Calculated properties

1. ZnCr2O4 in Fd-3m: r2SCAN+U crystallographic density D_x 5.36 g/cm³, E_compound − E_competing phases -76 meV atom⁻¹; vs observed: density = 5.29 g/cm³ (298 K)
2. KNb2O4 in Pmm2: r2SCAN+rVV10 crystallographic density D_x 4.78 g/cm³, E_compound − E_competing phases 48 meV atom⁻¹, cohesive energy 6.32 eV/atom
3. HfOs in Pm-3m: r²SCAN crystallographic density D_x 17.93 g/cm³, cohesive energy 8.01 eV/atom, DOS at the Fermi level 0.13 per eV per atom
4. Fe3CoAs2 in P-4m2: r²SCAN magnetization M 0.0 μ_B/atom
5. AgInCr4Se8 in F-43m: r2SCAN fit to orders, Monte Carlo Curie temperature from energy mapping 191 K; vs observed: Ag0.5In0.5Cr2Se4 (alloy): Curie temperature = 50 K
6. K3TaTe4 in I-43m: HSE06 calculated bandgap energy 1.9 eV
7. Ta8W3Re5Se2 in P4mm: r2SCAN+rVV10 atomic volume 17 Å³ per atom
8. Mg3Fe3O8 in R-3m: r²SCAN crystallographic density D_x 4.25 g/cm³, E_compound − E_competing phases 29 meV atom⁻¹, cohesive energy 5.16 eV/atom, DOS at the Fermi level 0.19 per eV per atom
9. RbK2CrF6 in Fm-3m: r2SCAN+U magnetization M 0.3 μ_B/atom
10. CsAg2NbO4 in I-42m: HSE06 atomic volume 18 Å³ per atom
11. GdYCu2Te4 in Cccm: r²SCAN formation energy -1.0 eV/atom
12. IrO2F2 in P21/c: r²SCAN formation energy -1.1 eV/atom
13. TaReO2(PO4)2 in P-1: r²SCAN shear modulus G 61 GPa, elastic modulus (E) 148 GPa
14. AgTa2F12 in P-1: r2SCAN+rVV10 atomic volume 14 Å³ per atom; vs observed: volume = 14.84 Å³/atom (diffraction)
15. Cs2FeAuCl6 in I4/mmm: r2SCAN+U+rVV10 magnetization M 0.0 μ_B/atom
16. CmFe4P12 in Im-3: HSE06 calculated bandgap energy 0.0 eV